Simulation summary

compound & symmetry & method & volume [Å³ per atom] & experimental value \\
\hline
Ru2Cu5Al5 & R3 & PBE & 14 & - \\
Heusler SnMgNi₂ & - & PBE & 15 & volume 14.17 Å³/atom (diffraction) \\